| crystal | space group | system | measured | method | remark | mean atomic volume [A^3/atom] |
|---|---|---|---|---|---|---|
| Sn2Sr3Zn2 | Immm, No. 71 | biaxially strained by +3% in the (001) plane | - | BEEF-vdW | - | 33.7 |
| CoFe2Ge8Ni | Immm, No. 71 | biaxially strained by -1.6% in the (010) plane | - | PBEsol | - | 16.0 |
| C24H15F6O8AsS8 | P-1 | - | - | r2SCAN+rVV10 | - | 11.2 |
| Fe6PtPdIr2 | P4mm | - | - | PBEsol | not the ground state | 12.5 |
| cubic hafnium(IV) nitride | - | - | volume 10.75 Å³/atom (diffraction) | PET-OMat-S (machine-learned potential) | - | 10.8 |
| Hg3STe3Zn | R3m, No. 160 | - | - | PBEsol | - | 30.6 |
| RbTe | P-62m | at 0.5 GPa | - | r²SCAN | - | 46.8 |
| tetragonal calcium tungstate | - | -3% strain applied along the [001] axis | unstrained CaWO4 (I41/a): volume 13.02 Å³/atom (298 K, diffraction) | PBEsol | - | 12.6 |
| Ni12Si7Zr2 | P-3, No. 147 | biaxially strained by -2.4% in the (11-20) plane | - | PET-OMAD-S (machine-learned potential) | - | 11.8 |
| rhombohedral graphite (C) | R-3m | +2.4% uniaxial strain along [1-100] | unstrained C (R-3m): volume 8.74 Å³/atom (diffraction) | GFN1-xTB (tight binding) | - | 8.7 |
| Al4InN2P3 | R3m, No. 160 | biaxially strained by -1% in the (0001) plane | - | optPBE-vdW | - | 17.5 |
| CrO12W3 | I4mm, No. 107 | - | - | r²SCAN | - | 13.7 |